Calculated properties

As measured, FeGe (P213) has a band gap of 0 eV (a metal, no gap). B20 FeGe [P213] was studied in r2SCAN+D4, where its computed band gap equals 0.0 eV. Within HSE06+D3, Sr2Co2O5 [Ima2, #46] is found to have a computed band gap of 2.6 eV. Experiment gives CsSnCl3 (Pm-3m) a band gap of 2.83 eV (cubic perovskite, powder, 300 K, UV-visible diffuse reflectance). cubic perovskite cesium tin trichloride (using the r2SCAN-rVV10 relaxed structure) was studied in QSGW with the vertex, where its computed band gap equals 2.3 eV. Experimentally, NiO (Fm-3m) has a band gap of 4.0 eV (rocksalt (cubic)). bunsenite (nickel(II) oxide) was studied in B3LYP, where its computed band gap equals 4.3 eV.